Calculated properties

We ran HSE06 on rock-salt LiBr (Fm-3m) and found that its calculated smallest direct gap is 6.20 eV. As measured, LiBr (Fm-3m) has a band gap of 7.6 eV (NaCl structure).

We ran r²SCANh on YCrO₄ (yttrium chromate(V)) (I4₁/amd) and found that its spin moment at the Cr site is 0.77 μ_B.

We ran BLYP on C16 NiZr₂ (I4/mcm) and found that its atomic volume is 19.2 Å3/atom. Experiment gives it a volume of 18.47 Å³/atom (diffraction).

When CaTa₂O₆ (calcium metatantalate) (Pnma) is calculated with BLYP, the atomic volume is 13.1 Å3/atom. As measured, it has a volume of 12.41 Å³/atom (diffraction).